- Co2Cu (I4/mcm): LDA net magnetization 1.06 μB per atom
- RhCoPt2 (C2/m), uniaxial [001] strain of -1%: PBEsol net magnetization 0.73 μB per atom
- Co (Fm-3m), spins ferromagnetic: PBEsol net magnetization 1.67 μB per atom [measured: Co (close-packed cubic, Fm-3m): saturation moment per atom = 1.7 μB]
- IrRhCo2 (Cm), uniaxial strain ∥ [010]: +2%, transverse dimensions constant: PBEsol net magnetization 0.68 μB per atom
- W3ReSe8 (P-6m2), uniaxial strain ∥ [11-20]: +1.6%, transverse dimensions constant: PBE+D3(BJ) net magnetization 0.05 μB per atom
- Sr2WVO6 (Fm-3m): r2SCAN net magnetization 0.00 μB per atom
- Bi2RuAlO6 (Fm-3m): PW91 (remark: doubtful) net magnetization 0.06 μB per atom
- Ti3ReS7Te (P3m1): rVV10 net magnetization 0.02 μB per atom
- VSnTe4 (P2/m), under +2.25% shear between [100] and [010]: LDA net magnetization 0.00 μB per atom
- CaFe2Ga3 (Cmcm): PBE net magnetization 0.00 μB per atom
- MnCuTe2 (P4/mmm): r2SCAN net magnetization 1.09 μB per atom
- PtPdNi2 (R3m): PBEsol net magnetization 0.51 μB per atom
- FeMoPPb (Pm): PBE net magnetization 0.24 μB per atom
- RuCo3Si4 (R3), uniaxial [1-100] strain of +1%: revPBE net magnetization 0.11 μB per atom
- NbMoO5 (Amm2): LAK net magnetization 0.14 μB per atom
- MoVS4 (P-6m2), uniaxial strain ∥ [1-100]: +2%, transverse dimensions constant: PBE+D3(BJ) net magnetization 0.13 μB per atom
- L12 Pt3Ni: BLYP (remark: doubtful) net magnetization 0.32 μB per atom
- MnFe2CoNi8 (Pmm2): PBE net magnetization 1.30 μB per atom
- TaFe (Cmmm): PBE net magnetization 0.00 μB per atom
- ScFeGe (P-62m): LDA net magnetization 0.52 μB per atom
- CoPdNi2 (C2/m), uniaxial [100] strain of -1%: PBE net magnetization 0.85 μB per atom
- TiTaRuCo (F-43m), at 2 GPa: optB86b-vdW net magnetization 0.36 μB per atom
- CoNi2Al3 (P4/mmm), +2% (001) biaxial strain: LDA net magnetization 0.04 μB per atom
- NaNiZrO4 (Imma): r2SCAN net magnetization 0.14 μB per atom
- FeCoNi2 (F-43m): PBE net magnetization 1.40 μB per atom
- Cr2FeCoO6 (R3), -1% (11-20) biaxial strain: PBEsol net magnetization 1.03 μB per atom
- MnFePt2Ni4 (Pmmm): r2SCAN net magnetization 1.35 μB per atom
- Hf2CrN3 (C2/m), C2/m order: PBEsol net magnetization 0.19 μB per atom
- FeNiB2 (Imma), under biaxial strain of +4.5% in the (001) plane, other dimensions fixed: PBEsol net magnetization 0.21 μB per atom
- NiFe (P4mm): LDA net magnetization 1.44 μB per atom [measured: NiFe (alloy, Fm-3m): saturation moment per atom = 1.64 μB (magnetic induction)]
- RhCo (P-6m2): PBE net magnetization 1.28 μB per atom
- TaV3O8 (Amm2), uniaxial [010] strain of -0.5%: r2SCAN net magnetization 0.33 μB per atom